crystal  space group  system  functional  remark  result  expt.
L12 PtNi3  Pm-3m, cubic  Bi_Pt defect, 1 in 8  PBEsol+DMFT  -  largest paramagnetic-state d-shell local moment at long times 0.310 μB; largest instantaneous d-electron local moment 1.052 μB  -
monoclinic YLu3S4Te2  C2, monoclinic  -  DFT-r2SCAN  -  average distance from Lu to its 6 nearest neighbors 2.789 Å; average distance from Y to its 6 nearest neighbors 2.827 Å  -
orthorhombic Y2Co2Ga  Cmmm, orthorhombic  -  DFT-HSE06  doubtful: it includes the strain energy of another functional's geometry  E_form -0.28 eV/atom  -
chalcopyrite CuGaSe2  -  Cr_Cu defect, 1 in 8  DFT-PBEsol  -  net magnetic moment of the simulation cell (spin only) 4.926 μB; largest local magnetic moment (spin contribution) 3.733 μB  -
La3Ni7Cu2  C2/m  -  DFT-r2SCAN  -  a 8.787 Å; b-axis length 5.077 Å; cell length c 8.746 Å; crystallographic density D_x 8.626 g/cm³; nearest-neighbor distance averaged over all atoms 2.595 Å; angle between the a and c axes of the conventional cell 109.6 °  -
rhombohedral ScHf4N5  R-3m, rhombohedral  neutral V_N defect (site 2 of 3), 30-atom cell  DFT-r2SCAN  -  average outward movement of the atoms coordinating the defect site 0.039 Å; greatest distance moved by any host atom 0.058 Å  -
MgHf2Ni9  C2/m  Co substituting for Ni (site 2 of 3), 1 in 27  DFT-PBEsol  -  electronic density of states near the Fermi level (within about 0.4 eV) 1.015 states/eV per atom; spin polarisation in the vicinity of the Fermi level -15.76 %; largest local magnetic moment (spin contribution) 1.573 μB  -
Rb4BeP2  R-3m  (11-20) surface, 11.5 Å film  DFT-HSE06  -  VBM depth below vacuum 2.63 eV  -
hexagonal MnAl5  P-62m, hexagonal  -  DFT-PBEsol  -  lowest optical phonon frequency at Γ (imaginary shown as negative) 169.9 cm-1  -
monoclinic KAlS2  C2/c, monoclinic  neutral V_K defect, 32-atom cell, from the pure elements  DFT-r2SCAN  -  energy of formation 4.11 eV  -
Mg2Cd5STe6  Cm  neutral Te vacancy (site 1 of 6), 28-atom cell  DFT-HSE06  -  computed largest spacing between adjacent energy levels near the Fermi level 1.879 eV; computed HOMO-LUMO gap 1.879 eV  -
ilmenite-type NiTiO3  -  Y_Ti defect, 1 in 8  rMS-RPBEl  not the ground state  net magnetic moment of the simulation cell (spin only) 15 μB; largest local magnetic moment (spin contribution) 1.611 μB  -
SrCa3Au6Ag2  F222  -  DFT-PBEsol  doubtful: the cell and its end members may not have kept one structure  mixing enthalpy with respect to Fmmm Sr2Au3Ag and Fmmm Ca2Au3Ag 4.582 meV/atom  -
monoclinic La4RuSn  C2/c, monoclinic  Ca_La defect (next to 8 La, 2 Ru and 2 Sn), 1 in 16  DFT-r2SCAN  doubtful: the cells may differ in a second way, such as a distortion that only some of them made, so their differences needn't come from the stated change  a 9.092 Å; b-axis length 14.48 Å; cell length c 6.395 Å; atomic volume change ΔΩ/Ω_0 -0.044 %  -
monoclinic Ti2Te3Se3  Pm, monoclinic  -  DFT (LDA)  -  electronic density of states near the Fermi level (within about 0.4 eV) 0.317 states/eV per atom  -
monoclinic AgZnHgGaS2Se2  Cm, monoclinic  -  DFT-PBEsol  -  bulk modulus B_0 58 GPa  -
Sc4CNO2  I4/mmm  -  MS1  doubtful: it includes the strain energy of another functional's geometry  E_form -2.31 eV/atom  -
trigonal Co4NiCu  P3m1, trigonal  Fe_Co defect (site 4 of 8), 4.17% Fe  HISS  doubtful: the cell isn't fully relaxed  electronic density of states near the Fermi level (within about 0.4 eV) 0.237 states/eV per atom; spin polarisation in the vicinity of the Fermi level -9.86 %; net magnetic moment of the simulation cell (spin only) 55.05 μB; largest local magnetic moment (spin contribution) 3.425 μB  -
monoclinic Zr2MoWSi2  C2/m, monoclinic  -  DFT-r2SCAN  -  electronic density of states near the Fermi level (within about 0.4 eV) 0.453 states/eV per atom; mixing enthalpy with respect to I4/mmm ZrMoSi and I4/mmm ZrWSi 0.876 meV/atom  -
CaMoO4  P2/c  -  DFT-r2SCAN  -  V/N 12.9 Å3/atom  CaMoO4 (I41/a): volume = 12.98 Å³/atom (diffraction)
triclinic HfSnS3Se  P-1, triclinic  P_Se defect, 1 in 4  vdW-DF2  doubtful: it includes the strain energy of another functional's geometry  substitution energy E_sub 1.94 eV  -
monoclinic La3YPt8  Cm, monoclinic  Ca_La defect (next to 4 La and 12 Pt), 1 in 9  DFT-HSE06  doubtful: it includes the strain energy of another functional's geometry  substitution energy E_sub 0.38 eV  -
orthorhombic GaSF  Pnnm, orthorhombic  -  DFT (LDA)  -  computed largest spacing between adjacent energy levels near the Fermi level 2.991 eV; computed HOMO-LUMO gap 2.991 eV  -
SrAuAs  P63/mmc  neutral As vacancy, 24-atom cell  N12-SX  -  computed HOMO-LUMO gap 0.000 eV; net magnetic moment of the simulation cell (spin only) 0.999 μB; largest local magnetic moment (spin contribution) 0.019 μB  -